| Compound | Symmetry | Case | Functional | Remark | Result | experiment |
|---|---|---|---|---|---|---|
| NaAg₅In | No. 119 | - | DFT (r2SCAN) | - | K0 72 GPa | - |
| MgNiAl4 | Pmma | - | DFT (r2SCAN) | - | V/N 16.1 Å³/atom | - |
| Sr₂Cu₂CoO₂S₂ | No. 139 | - | DFT (r2SCAN) | - | K0 90 GPa | - |
| Ta₆Nb | No. 148 | (21-31) surface plane | DFT (r2SCAN) | - | WF 4.80 eV | - |
| HP3-SiS₂ | - | Co-on-Si substitution | the study of a defect (r²SCAN, against HSE06's band edges) | - | defect formation energy (DFE) with EF at the center of the band gap, under defect-favoring growth conditions 1.20 eV | - |
| LiSi₂As₃ | No. 9 | - | r²SCAN+rVV10 | - | mass density 3.77 g cm⁻³; decomposition energy ΔEd (compound minus competing phases) 31 meV per atom; cohesive energy 3.66 eV per atom | - |
| MgZn3O4 | I-42m | - | r²SCAN+rVV10 | - | K0 146 GPa | - |
| Rb₆CdO₄ | No. 186 | - | r²SCAN+rVV10 | - | V/N 21.9 Å³/atom | - |
| Li₃MnNb₄O₁₂ | No. 1 | - | DFT (r2SCAN) | - | shear modulus μ 80 GPa; E-modulus 201 GPa | - |
| LiTlHPO₃ | No. 5 | (100) surface plane | r²SCAN+rVV10 | - | specific surface energy 0.15 J/m2 | - |
| SrSn₂P₂ | No. 166 | - | hybrid DFT (HSE06) | - | calculated energy band gap 0.07 eV | - |
| Cd₂SnSiN₄ | No. 31 | (010) surface plane | the study of adsorption in HSE06 (starting from r²SCAN's structures) | - | HSE06 adsorption energy of CO -0.66 eV | - |
| Zn8Ge8Te7SeO48 | P312 | - | r²SCANh | - | total magnetic moment per atom 0.00 Bohr magnetons per atom | - |
| Pt₇CrN₁₆ | No. 148 | - | hybrid DFT (HSE06) | - | calculated energy band gap 0.00 eV | - |
| C₄H₄N₈ | No. 14 | - | DFT (r2SCAN) | - | surface area fraction of the dominant form on the equilibrium crystal shape 64 %; equilibrium crystal shape (ECS) elongation 1.09 | - |
| Rb₄Mg₃F₁₀ | No. 139 | - | DFT (r2SCAN) | - | heat of formation -3.47 eV per atom | - |
| La₃Sb₂P | No. 164 | no spin | r²SCAN+rVV10 | - | heat of formation -1.59 eV per atom | - |
| PtB | No. 166 | - | DFT (PBEsol) | - | K0 219 GPa | - |
| β-GaSe | P63/mmc | - | r²SCAN+rVV10 | - | K0 32 GPa | GaSe (P-6m2): bulk modulus = 28.6 GPa (the Reuss average, which is a lower bound, from measured elastic constants) |
| Zr₂Si | No. 189 | (21-31) surface plane | DFT (r2SCAN) | - | specific surface energy 2.04 J/m2 | - |
| RbDyCdSe₃ | No. 63 | neutral Se monovacancy | r²SCAN+rVV10 | 4f moments left out | vacancy-induced Δμ_tot 0.00 μB | - |
| GdRhIn₂ | No. 63 | - | DFT (r2SCAN) | - | mass density 9.30 g cm⁻³; decomposition energy ΔEd (compound minus competing phases) -19 meV per atom; cohesive energy 4.27 eV per atom; density of states at the Fermi energy 0.48 per eV per atom | - |
| Ba₃Zr₂O₇ | No. 139 | - | G0W0 with spin-orbit coupling | - | calculated energy band gap 5.19 eV | - |
| Lu2CdS4 | Fd-3m | - | hybrid DFT (HSE06) | - | calculated energy band gap 2.14 eV | band gap = 2.5 eV (powder, 300 K, optical) |
| Co₂Ge | No. 62 | - | DFT (r2SCAN) | - | surface energy γ of the lowest-energy face in its most stable termination 1.27 J/m2 | - |
| HgGeTe | No. 156 | neutral Hg monovacancy | r²SCAN+rVV10 | - | vacancy-induced Δμ_tot 0.00 μB | - |
| GaAlN2 | P3m1 | neutral N vacancy | DFT (r2SCAN) | - | vacancy-induced Δμ_tot 1 μB | - |
| Pa₂VS₆ | No. 12 | - | r²SCAN+rVV10 | - | calculated energy band gap 0.50 eV | - |
| HfTaRe | Imma | - | DFT (r2SCAN) | - | V/N 18.4 Å³/atom | - |
| Zr₃₁SiN₃₂ | No. 221 | - | DFT (r2SCAN) | - | K0 258 GPa | - |
| Co₂AlGe | No. 225 | (111) surface plane | DFT (r2SCAN) | - | specific surface energy 1.85 J/m2 | - |
| CaAl₂Se₂S₂ | No. 70 | - | r²SCAN+U ΔSCF, scaled to measurement | - | estimated E_abs (Ce³⁺, lowest 4f→5d) 2.93 eV | - |